| compound | case | experimental value | theory | remark | highest phonon wavenumber at q = 0 (without LO–TO splitting) [cm⁻¹] |
|---|---|---|---|---|---|
| GaSb (gallium antimonide) | using the AlSb cell parameters | GaSb (F-43m): highest zone-centre phonon 226 cm⁻¹ (by Raman scattering, on a bulk sample) | DFT (r2SCAN) | without LO-TO splitting | 217 |